First-principles data

crystal & symmetry & case & theory & remark & result & experiment \\
\hline
TaV2 Laves phase & Fd-3m & +0.75% uniaxial strain along [001] & GGA-PBE & - & volumetric mass density 10.30 g/cm^3; mean nearest-neighbour distance 2.663 Å; smallest first-neighbour distance of tantalum 2.955 Å; first-shell Ta bond distance (max.) 3.094 Å; average transverse strain -0.291 % & - \\
MnP-type nickel monosilicide & Pnma & - & GGA-PBEsol & - & volumetric mass density 6.098 g/cm^3; mean nearest-neighbour distance 2.266 Å; cell parameter a 5.142 Å; b-axis length 3.319 Å; lattice parameter c 5.539 Å; average Ni-site bond length (10 nearest neighbors) 2.463 Å & density 5.93 g/cm³, a = 5.178, b = 3.331 Å (orthorhombic Pnma, Pnma setting, powder XRD, on the paper's own axes) \\
CaAl2 & P6/mmm & started as P6/mmm & GGA-PBE & - & atomic volume 22.8 Å^3/atom & CaAl2 (Fd-3m): volume 21.49 Å³/atom (diffraction) \\
hexagonal ZrSiC2 & P63mc & +1.5% biaxial strain in the (0001) plane, other dimensions held & GGA-PBE & - & theoretical direct band gap 0.975 eV & - \\
SiSn & Imm2 & - & MACE-MPA-0 (machine-learned potential) & - & atomic volume 28.9 Å^3/atom & - \\
Y2C2IBr & - & freestanding sheet, +3% uniaxial strain in its plane, at right angles to a shortest lattice vector & GGA-PBE & doubtful: the k-mesh, or the interpolation on it, may be too coarse & D(E) averaged from about 0.2 eV below to about 0.2 eV above EF 0.333 states/eV per atom & - \\
cubic Li2InSn & Fm-3m & - & GGA-PBEsol & without LO-TO splitting & highest phonon wavenumber at q = 0 (without LO–TO splitting) 294 cm-1 & - \\
tetragonal barium metatitanate & - & +1.5% biaxial strain in the (001) plane, other dimensions held & GGA-PBE & - & lowest optical-branch frequency at the BZ center (negative for an imaginary mode) -211.8 cm-1; mean electronic dielectric constant ε∞ 5.812; zero-frequency electronic refractive index (directional average) 2.411; birefringence Δn (ne − no) -0.232 & unstrained BaTiO3 (P4mm): electronic permittivity 5.76 (square of refractive index), size of the birefringence 0.097 (single crystal, at 450 nm); unstrained BaTiO3 (perovskite, P4mm): refractive index 2.4 \\
MnNiCl4 & - & freestanding sheet & GGA-PBE & - & maximum site-projected spin moment 4.780 μB & - \\
monoclinic Ge3Si & Cm & +2.25% shear strain between [001] and [010] & Tersoff (force field) & - & E(ε) − E(0) 2.350 meV/atom; shear stress τ 1.528 GPa & - \\
trigonal W2MoReS8 & P3m1 & at 2 GPa & GFN1-xTB (tight binding) & doubtful: it relaxed to a cell whose proportions differ from the given one's by over 8% & atomic volume 16.7 Å^3/atom & - \\
K2PtCl6-type rubidium hexachlorozirconate & - & - & r²SCAN & - & atomic volume 29.4 Å^3/atom & volume 29.29 Å³/atom (diffraction) \\
monoclinic Hf3Si4Ge7 & Cm & - & PET-OMat-S (machine-learned potential) & without LO-TO splitting & highest phonon wavenumber at q = 0 (without LO–TO splitting) 347 cm-1 & - \\
tetragonal Ga4PAsSb2 & I-4 & - & r²SCAN & without LO-TO splitting & highest phonon wavenumber at q = 0 (without LO–TO splitting) 342 cm-1 & - \\
rhombohedral PbZnSe2 & R-3m & - & PET-MAD-S 1.6 (machine-learned potential) & without LO-TO splitting & highest phonon wavenumber at q = 0 (without LO–TO splitting) 172 cm-1 & - \\
tetragonal CdMnTe2 & P4/mmm & - & GGA-PBEsol & not the ground state; doubtful: it includes the strain energy of another functional's geometry & ΔE relative to P-3m1 11.42 meV/atom & - \\